Computed values

Task: estimate the MACE-MPA-0+D3(BJ) (machine-learned potential) result for Ta2Mo2O11 (space group R-3m, #166).
Answer: mean atomic volume 16.8 Å³/atom

Q: What does PBEsol give for orthorhombic ZnSiN2 (space group Pna21) (at 15 GPa)?
A: The effective mass of electrons is 0.37 m₀.

Task: estimate the SevenNet-0 (machine-learned potential) result for MgZn2S2Se (space group P3m1) (remark: without LO-TO splitting).
Answer: maximum zone-center phonon frequency (no LO-TO splitting) 332 cm^-1

Q: What does r2SCAN give for Sr3Mn2O8 (space group R-3m, #166) (on the lattice of Ba3Mn2O8)?
A: The net magnetic moment μ is 0.31 μB per atom.

Q: What does r2SCAN give for YAlGa2N4 (space group I-4, #82) (-1.6% uniaxial strain along [001])?
A: The mean atomic volume is 12.6 Å³/atom.

Q: What does PBEsol give for HfGeO4 (space group I-4m2, #119)?
A: The heat of formation is -2.62 eV/atom.

Q: What does r2SCAN give for K9TiFe2F18 (space group P-3m1, #164)?
A: The net magnetic moment μ is 0.30 μB per atom.

Task: estimate the PBEsol result for Cu2O (space group Pn-3m, #224) (+1% uniaxial strain along [111]).
Answer: mean atomic volume 12.6 Å³/atom
Experiment gives unstrained Cu2O (Pn-3m) a volume of 12.97 Å³/atom (diffraction).

Q: What does PBEsol give for Ti2SiGe (space group P-6m2, #187) (-2.4% biaxial strain in the (0001) plane)?
A: The mean atomic volume is 16.6 Å³/atom.

Q: What does LDA give for Pb4Te3Se (space group Pm-3m) (+2% uniaxial strain along [110])?
A: The theoretical Eg is 0.00 eV.

Q: What does PBEsol give for beta-Ge3N4?
A: The directionally averaged hole effective mass (harmonic mean) is 5.834 m₀.

Q: What does PBEsol give for B2 MgTl (space group Pm-3m) (+1.5% biaxial strain in the (001) plane, other dimensions held) (remark: doubtful)?
A: The strain-induced change in total energy is 2.886 meV/atom.

Task: estimate the PET-OMAD-S (machine-learned potential) result for Ga7P2As5 (space group R3m, #160).
Answer: bulk elastic modulus 67 GPa

Task: estimate the r2SCAN result for BaFe2SnO6 (space group P4/mmm) (on the lattice of PbFe2SnO6).
Answer: spin polarisation in the vicinity of the Fermi level 30.26 % and largest on-site spin moment 3.371 μ_B

Q: What does MACE-MPA-0 (machine-learned potential) give for HfSi3O8 (space group Immm)?
A: The mean atomic volume is 9.2 Å³/atom.

Task: estimate the PBE result for ZrCr3N4 (space group Cmmm, #65) (remark: not the ground state).
Answer: heat of formation -0.69 eV/atom